Simulation summary

Q: What does DFT (PBEsol) give for a sheet of MnTiCl6 (+2.4% biaxial strain in its plane)?
A: The ionization potential is 6.3 eV.

Task: estimate the PBE+D3 result for SiO2 (#5).
Answer: calculated smallest direct gap 5.644 eV
As measured, SiO2 (P42/mnm) has an optical gap of 8.75 eV (single crystal, 290 K, optical absorption threshold).

Q: What does DFT (PBEsol) give for PbSrF4 (R-3m)?
A: The density is 6.211 g/cm³, the mean distance to the nearest neighbour is 2.506 Å and the lattice constant a is 4.126 Å.

Task: estimate the rVV10 result for 2H-WSe2.
Answer: lattice constant a 3.345 Å, lattice constant c 13.11 Å, density 8.940 g/cm³ and mean distance to the nearest neighbour 2.568 Å
When it is measured, a = 3.282, c = 12.937 Å (2H) and the density is 9 g/cm³ (hexagonal).

Task: estimate the PET-MAD-S 1.6 (machine-learned potential) result for SnSi5 (#156).
Answer: elastic constant C44 39.34 GPa, Poisson's ratio (Hill average) 0.255, Vickers hardness (empirical estimate) 6.703 GPa, longitudinal speed of sound in a polycrystal 6.487 km/s, transverse speed of sound in a polycrystal 3.720 km/s and elastic Debye temperature 436.7 K

Q: What does PET-OMat-S (machine-learned potential) give for Ru2NiCu (#160)?
A: The bulk modulus is 211 GPa.

Task: estimate the r2SCAN meta-GGA result for AgCuIn (Cm) (+3% biaxial strain in the (001) plane).
Answer: density of states within about 0.4 eV of the Fermi level 0.239 states/eV per atom and mean in-plane stress, positive in tension 1.362 GPa

Q: What does DFT (PBE) give for Ta2CrSi6 (C222)?
A: The density of states within about 0.2 eV of the Fermi level is 0.399 states/eV per atom.

Q: What does DFT-LDA give for Pb4SSe3 (Pmm2) (started as Pm) (remark: doubtful: it includes the strain energy of another functional's geometry)?
A: The energy of formation is -0.5 eV per atom.

Task: estimate the SevenNet-0 (machine-learned potential) result for Sr2NI (R-3m) (on the lattice of Ba2NI).
Answer: lowest optical phonon at the zone centre (negative if imaginary) 32.36 cm⁻¹

Q: What does DFT (PBE) give for GaAlAs2 (#156) (ε_biax = -1.5% in the (0001) plane)?
A: The hole mass (harmonic mean over directions) is 0.174 m_e.

Q: What does GW (G0W0 from PBE) give for MgZn2O3 (#156) (12 GPa)?
A: The calculated band gap is 3.0 eV.
When MgZn2O3 (alloy, P63mc) is measured, the band gap is 3.99 eV (film, optical transmission).